Computed values

rutile SnO2 [P42/mnm] (+3.6% shear strain between [001] and [110]) was studied in r2SCAN meta-GGA, where its calculated band gap equals 1.76 eV. When unstrained SnO2 (P42/mnm) is measured, the band gap is 3.6 eV (bulk).
SiWO₅ [Amm2] was studied in r2SCAN meta-GGA, where its calculated band gap equals 0.00 eV.
BaCdOTe [P6₃mc] was studied in r2SCAN meta-GGA, where its calculated band gap equals 2.11 eV.
Within optB88-vdW, HfTiSe₄ [C2/c] is found to have a calculated band gap of 0.00 eV.
Within HSE06 hybrid DFT, SnSi2Ge3 [I-4m2] (+2% uniaxial strain along [001], other dimensions held) is found to have a calculated band gap of 0.83 eV.
CoNi₅ [Cmmm] (lattice fixed to that of CoCu₅) was studied in vdW-DF-cx, where its calculated band gap equals 0.00 eV.
LaPdHgGa₂ [I4̄m2] was studied in HSE06 hybrid DFT, where its calculated band gap equals 0.00 eV.
Within HSE06 hybrid DFT, CrAlCl₆ [R3̄] is found to have a calculated band gap of 3.18 eV.
Within DFT-LDA, BeZnSeTe [R3m] (+4.5% strain along [11̄00], no Poisson relaxation) is found to have a calculated band gap of 0.97 eV.
Within HSE06 hybrid DFT, Ga₂AlNP₂ [Imm2] is found to have a calculated band gap of 1.20 eV.
In₃AlSb₄ [R3m] was studied in DD-r²SCANH, where its calculated band gap equals 0.68 eV.
Within HSE06+D3(BJ), Bi₃AsSe₆ [R3m] (+2% (0001) biaxial strain) is found to have a calculated band gap of 0.43 eV.
Au2Al2Se3Te [C2] (at 6 GPa) was studied in DD-r²SCANH, where its calculated band gap equals 1.98 eV.
Within HSE06 hybrid DFT, Li₂Nb₂Se₃S [P3m1] (uniaxial strain ε = -3% along [112̄0]) is found to have a calculated band gap of 1.05 eV.
1T-hafnium(IV) sulfide [P3̄m1] was studied in vdW-DF3-opt2, where its calculated band gap equals 0.86 eV. Experimentally, it has a band gap of 1.7 eV.
Within r²SCAN0, Ca₄S₃Se [P4/mmm] is found to have a calculated band gap of 4.21 eV.
KMgCuSe₂ [P2/c] (under an applied pressure of 2 GPa) was studied in r²SCAN+SOC, where its calculated band gap equals 2.31 eV.
TiNiGa [P-62m] (+1% biaxial strain in the (10-10) plane, other dimensions held) was studied in DFT-LDA, where its calculated band gap equals 0.00 eV.
Within r2SCAN meta-GGA, TiMoGe₂Si₂ [F222] is found to have a calculated band gap of 0.00 eV.
Within r2SCAN meta-GGA, γ'-MoC [P63/mmc] (at 4 GPa) is found to have a calculated band gap of 0.00 eV. Experimentally, MoC (NaCl type, Fm-3m) at ambient pressure has a band gap of 0 eV (a metal, no gap).
Within M08-HX, RbLiSe [P4/nmm] is found to have a calculated band gap of 4.88 eV.
Mo₄GeSn₃ [P4̄3m] was studied in DFT (PBEsol), where its calculated band gap equals 0.00 eV.
Within r2SCAN meta-GGA, HfFe₂Pd₉ [P3̄m1] (remark: not the ground state) is found to have a calculated band gap of 0.00 eV.
NaCuHgSnSe₄ [I4̄] was studied in r²SCAN+D3(BJ), where its calculated band gap equals 0.26 eV.